First-principles data

Formula	Space group	Case	Theory	Volume per atom [A^3/atom]	observed
Bi2Ca4SrO2	Pmm2, no. 25	-	SevenNet-0+D3(BJ) (machine-learned potential)	24.8	-
3R-GaSe	-	at a pressure of 1.5 GPa	PET-OMAD-S+D3(BJ) (machine-learned potential)	22.0	GaSe (P63/mmc) at ambient pressure: volume 24.24 Å³/atom (diffraction)